Calculated properties

[WC] fcc Ni: N(E) within ~0.2 eV of EF = 1.637 states/eV per atom, average vF = 2.884 10⁵ m/s, spin polarisation in the vicinity of the Fermi level = -78.75 %, maximum site-projected spin moment = 0.623 μ_B [experiment: ordered moment = 0.62 μB (for Ni, neutron scattering)]
[PET-OMat-S (machine-learned potential)] monoclinic PtPdGeSi (Pm), +2.4% strain along the [100] axis, no transverse cell relaxation: E_strain = 5.625 meV/atom, applied uniaxial stress (σ > 0 for tension) = 4.528 GPa
[r2SCAN+rVV10] Ge3N2 (R3m): mean atomic volume = 13.6 Å³ per atom
[WC] monoclinic Pt2Ni2SiGe3 (Pm), (010) in-plane biaxial strain of +3%, no out-of-plane cell relaxation: calculated bandgap = 0.00 eV
[PET-MAD-S 1.6 (machine-learned potential)] trigonal magnesium zinc oxide MgZnO2 (P-3m1), +2.4% strain along the [11-20] axis, no transverse cell relaxation: lowest optical phonon frequency at Γ (imaginary shown as negative) = 79.49 cm^-1
[DFT-r2SCAN] monoclinic lanthanum yttrium lutetium oxide LaYLu2O6 (Pm), +2% axial strain in the [100] direction: directionally averaged hole effective mass (harmonic mean) = 1.156 mₑ, E_strain = 1.914 meV/atom, applied uniaxial stress (σ > 0 for tension) = 2.560 GPa
[PBE+D3(BJ)] trigonal yttrium molybdenum selenide YMoSe3 (P3m1), +3.6% (0001) biaxial strain: N(E) within ~0.2 eV of EF = 0.430 states/eV per atom, spin polarisation in the vicinity of the Fermi level = -41.74 %, maximum site-projected spin moment = 1.626 μ_B, E_strain = 7.139 meV/atom, average of the two in-plane principal stresses (tension taken as positive) = 1.368 GPa
[DFT-PBEsol] hexagonal intermetallic FeCo2 (P-6m2), +2.4% (0001) biaxial strain (remark: doubtful): cell length c = 12.02 Å, largest Co–ligand distance in the first coordination shell = 2.501 Å, strain perpendicular to the (0001) plane = -0.026 %
[DFT-PBEsol] monoclinic Cs3BrI2 (C2/m), +2% (010) biaxial strain: calculated bandgap = 3.70 eV
[SCAN] B2 YCu: N(E) within ~0.2 eV of EF = 0.541 states/eV per atom, average vF = 6.397 10⁵ m/s
[rev-vdW-DF2] Mn2Sb2O5 (P-3m1): magnetic moment = 1.11 μ_B/atom
[DFT-PBEsol] tetragonal BaTiO3 (P4mm): lowest optical phonon frequency at Γ (imaginary shown as negative) = -109.9 cm^-1
[DFT-PBE] rhombohedral Zr3Si3N8 (R3): electron band mass = 0.97 mₑ
[DFT (LDA)] GaSe, sheet, +4% biaxial strain in its plane: calculated bandgap = 1.25 eV
[DFT-PBEsol] rhombohedral potassium tin sulfide KSnS2 (R-3m): calculated bandgap = 0.00 eV
[GFN1-xTB (tight binding)] rhombohedral Ge2Si3 (R3m), +3% (0001) biaxial strain: mean atomic volume = 23.8 Å³ per atom
[PBE+D3(BJ)] SnO2 (Pccn): calculated minimum direct energy gap = 0.584 eV [experiment: SnO2 (P42/mnm): band gap = 3.6 eV (n-type)]
[DFT-r2SCAN] orthorhombic GaAlPSb (Pmm2), +2% (010) biaxial strain (remark: without LO-TO splitting): highest optical phonon frequency at Γ = 388 cm^-1
[DFT (LDA)] monoclinic Sn3Ge4SeTe6 (Cm): directionally averaged hole effective mass (harmonic mean) = 0.203 mₑ
[RPBE] LaLuNb2O8 (I-4): calculated bandgap = 4.01 eV
[SevenNet-l3i5 (machine-learned potential)] Al3Te2S (P-3m1): B0 = 56 GPa
[DFT-r2SCAN] monoclinic cobalt nickel silicide Co3NiSi8 (C2/m), +1.5% (100) biaxial strain: N(E) within ~0.4 eV of EF = 0.257 states/eV per atom, E_strain = 6.839 meV/atom, average of the two in-plane principal stresses (tension taken as positive) = 5.670 GPa
[DFT-PBE] orthorhombic calcium titanium oxide CaTi2O4 (Cmcm), -0.8% axial strain in the [010] direction: a-axis length = 3.082 Å, unit-cell parameter b = 9.732 Å, cell length c = 10.15 Å, calculated density = 4.358 g/cm^3, average nearest-neighbor distance = 2.059 Å, minimum first-shell coordination distance d_min of Ti = 1.978 Å [experiment: CaTi2O4 (Cmcm): a = 3.136, b = 9.727, c = 9.976 Å (diffraction, on the paper's own axes)]
[DFT-PBEsol] rhombohedral magnesium mercury sulfide MgHgS2 (R3m), +1.5% (0001) biaxial strain: E_strain = 3.269 meV/atom, average of the two in-plane principal stresses (tension taken as positive) = 1.497 GPa